DFT results

C-type Lu₂Si₂O₇
functional: r²SCAN
V/N: 13 Å³ per atom
measured: volume 12.51 Å³/atom (293 K, diffraction)

Cs₂SrMnBr₆ (Fm-3m)
functional: MS0
V/N: 37 Å³ per atom

In₃GaAsSb₃ (R3m)
functional: LDA
V/N: 31 Å³ per atom

Y₃Zn₂Al (C2/m)
functional: r²SCAN
V/N: 23 Å³ per atom

Sn₅S₄Te (R-3m)
functional: GGA-PBEsol
V/N: 25 Å³ per atom

Al₅P₄As (Imm2), under 4 GPa
functional: PET-MAD-S 1.6 (machine-learned potential)
V/N: 20 Å³ per atom

Be₃Zn₃Te₄Se₂ (P1)
functional: GGA-PBEsol
remark: doubtful: it relaxed to a cell whose proportions differ from the given one's by over 8%
V/N: 23 Å³ per atom

SnTe (Pnma), -3% biaxial strain in the (100) plane
functional: rVV10
V/N: 32 Å³ per atom
measured: unstrained SnTe (Fm-3m): volume 31.55 Å³/atom (diffraction)

Zr₃Sc₃Ru₂Pd₄ (I4/mmm), (110)-plane biaxial strain: +1.6%
functional: r²SCAN
V/N: 18 Å³ per atom

Mg₂Cd₃S₄Se (R3m), (10-10)-plane biaxial strain: +0.75%
functional: GGA-PBEsol
V/N: 25 Å³ per atom

TiSe (Pnma)
functional: LDA
V/N: 16 Å³ per atom
measured: volume 17.56 Å³/atom (diffraction)

Sn₉Si (R3m)
functional: HSE
V/N: 34 Å³ per atom

In₂Al₂PAs₃ (P-4m2)
functional: rev-vdW-DF2
V/N: 26 Å³ per atom

TaAlPt₄ (F-43m)
functional: r²SCAN
V/N: 16 Å³ per atom

L12 PdCu3 (Pm-3m), at 1.5 GPa
functional: MEAM (force field)
V/N: 12 Å³ per atom
measured: PdCu3 (Pm-3m) at ambient pressure: volume 12.56 Å³/atom (diffraction)

Sn₂SiGe₂ (R3m)
functional: r2SCAN+SOC
V/N: 27 Å³ per atom

Ba2OsBiO6 (R-3)
functional: AM05
remark: not the ground state
V/N: 15 Å³ per atom

Sc₂N (R-3m)
functional: PET-OMat-S (machine-learned potential)
V/N: 16 Å³ per atom

CaAu₃SnGe (P-6m2)
functional: r²SCAN
V/N: 22 Å³ per atom

LiVSe3 (Cm)
functional: GGA-PBEsol
V/N: 24 Å³ per atom

GaAl₄P₂As₃ (I-4m2), -0.75% strain applied along the [110] axis
functional: rev-vdW-DF2
V/N: 22 Å³ per atom

PdPt₅Cu₂ (I4/mmm)
functional: HSE
V/N: 14 Å³ per atom

Pd₃Pt₃Cu₂ (Immm)
functional: EAM (force field)
V/N: 14 Å³ per atom

BaSrCa₂Zn₂Te₆ (Amm2)
functional: MS-PBEl
V/N: 34 Å³ per atom